Simulation summary

When La2FeAlO6 (space group P21/c) is calculated with r2SCAN+U, the cell volume per atom is 11.6 A^3/atom.
When cubic cesium tin bromide (space group Pm-3m, cubic) is calculated with DFT (PBE), the cell volume per atom is 41.0 A^3/atom.
We ran PBE+D3 on (H2SO4)2(N3S4)(HSO4) (space group P1, triclinic) and found that its cell volume per atom is 13.9 A^3/atom.
We ran r2SCAN meta-GGA on Hf2MnFe (space group P4/mmm, tetragonal) and found that its cell volume per atom is 16.3 A^3/atom.
We ran r2SCAN meta-GGA on Rb2Mn2CrS4 (space group Ibam, orthorhombic) and found that its cell volume per atom is 24.4 A^3/atom.
We ran HSE06 hybrid DFT on silver bromide (space group P-3m1, trigonal) and found that its cell volume per atom is 29.9 A^3/atom. In experiments on AgBr (Fm-3m), the volume is 24.07 Å³/atom (diffraction).
When Co5Pt13Sn2 (space group Cmmm, orthorhombic) is calculated with DFT (PBE), the cell volume per atom is 15.2 A^3/atom.
When La2Mn2O7 (space group Cmc21, orthorhombic) is calculated with r2SCAN meta-GGA, the cell volume per atom is 11.8 A^3/atom.
We ran r2SCAN+rVV10 on Mn3Ni5Be8 (space group I4/mmm, tetragonal) and found that its cell volume per atom is 9.2 A^3/atom.
We ran r2SCAN+U on AgMo2F14 (space group P-1, triclinic) and found that its cell volume per atom is 13.7 A^3/atom.
When VRh2Pd2 (space group Cmmm, orthorhombic) is calculated with r2SCAN meta-GGA, the cell volume per atom is 14.0 A^3/atom.
When CaMnCu3Ge3 (space group P4/nmm, tetragonal) is calculated with r2SCAN+rVV10, the cell volume per atom is 16.1 A^3/atom.
When PdSeCl (space group C2/m, monoclinic) is calculated with r2SCAN+rVV10, the cell volume per atom is 22.2 A^3/atom.
When Eu2CrO4 (space group I4/mmm, tetragonal) is calculated with r2SCAN meta-GGA, the cell volume per atom is 12.7 A^3/atom.
We ran optB86b-vdW on Pt2Te3 (space group Immm, orthorhombic) (spin-unpolarized) and found that its cell volume per atom is 25.0 A^3/atom. Experimentally, Pt2Te3 (R-3m) has a volume of 23.54 Å³/atom (diffraction).
When 6H-rubidium magnesium hydride is calculated with r2SCAN meta-GGA, the cell volume per atom is 14.3 A^3/atom.
When NaFeP (space group P4/nmm) is calculated with r2SCAN meta-GGA, the cell volume per atom is 17.1 A^3/atom.
We ran r2SCAN+rVV10 on dysprosium oxytelluride (space group I4/mmm, tetragonal) and found that its cell volume per atom is 18.7 A^3/atom. In the lab, Dy2O2Te (I4/mmm) shows a volume of 19.09 Å³/atom (diffraction).
When Na2FeOsO6 (space group P21/c, monoclinic) is calculated with r2SCAN meta-GGA, the cell volume per atom is 10.8 A^3/atom.
We ran r2SCAN meta-GGA on Li2ThMn4Ge4 (space group I4/mmm) and found that its cell volume per atom is 18.3 A^3/atom.
We ran r2SCAN meta-GGA on Zn5TeSe4 (space group I-4m2) and found that its cell volume per atom is 23.8 A^3/atom.
When cubic cesium perchlorate is calculated with r2SCAN meta-GGA, the cell volume per atom is 20.5 A^3/atom. Experimentally, it has a volume of 21.01 Å³/atom (diffraction).
We ran r2SCAN meta-GGA on thorium disulfide (space group P-62m, hexagonal) and found that its cell volume per atom is 22.5 A^3/atom. Measurements on ThS2 (Pnma) find a volume of 22.25 Å³/atom (diffraction).
We ran r2SCAN meta-GGA on Ni3TlSnS2 (space group R-3m, rhombohedral) and found that its cell volume per atom is 16.9 A^3/atom.
We ran r2SCAN meta-GGA on YWC2 (space group P63/mmc, hexagonal) and found that its cell volume per atom is 12.5 A^3/atom.
When ZrReP (space group Pnma, orthorhombic) is calculated with DFT (PBE), the cell volume per atom is 15.8 A^3/atom.
When CrICl2 (space group C2/m, monoclinic) is calculated with r2SCAN+U, the cell volume per atom is 28.1 A^3/atom.
When CuS (space group F-43m) is calculated with r2SCAN meta-GGA, the cell volume per atom is 17.2 A^3/atom. As measured, CuS (P63/mmc) has a volume of 16.82 Å³/atom (55 K, diffraction).
When Au2Sc3F15 (space group Cmmm) is calculated with r2SCAN+rVV10, the cell volume per atom is 15.4 A^3/atom.
When KTl2ScF6 (space group Fm-3m, cubic) is calculated with HSE06 hybrid DFT, the cell volume per atom is 18.9 A^3/atom.
We ran DFT (PBEsol) on ScUO4 (space group I41/amd, tetragonal) and found that its cell volume per atom is 11.4 A^3/atom.
When V3O4F (space group Cc, monoclinic) is calculated with r2SCAN+U, the cell volume per atom is 10.7 A^3/atom.